{"compound": "NaCaO(OH)", "space_group": "Cmcm", "method": "r²SCAN+rVV10", "atomic volume [A^3/atom]": 12}
{"compound": "La14Zn10O31", "space_group": "Pm", "method": "r²SCAN+U", "atomic volume [A^3/atom]": 14}
{"compound": "NiAs-type magnesium selenide", "method": "r2SCAN", "atomic volume [A^3/atom]": 21}
{"compound": "FePd4", "space_group": "C2/m", "method": "r2SCAN", "atomic volume [A^3/atom]": 15}
{"compound": "monoclinic Nb3Ag", "space_group": "C2/m, no. 12", "method": "r2SCAN", "atomic volume [A^3/atom]": 18}
{"compound": "monoclinic germanium monoarsenide", "space_group": "C2/m, no. 12", "method": "r2SCAN", "atomic volume [A^3/atom]": 27}
{"compound": "hexagonal RbLiO", "space_group": "P63/mmc, no. 194", "method": "HSE06", "atomic volume [A^3/atom]": 15, "observed": "RbLiO (Pnma): volume = 17.11 Å³/atom (diffraction)"}
{"compound": "rhombohedral KNaLi4Sb2", "space_group": "R-3m, no. 166", "method": "r²SCAN+rVV10", "atomic volume [A^3/atom]": 22}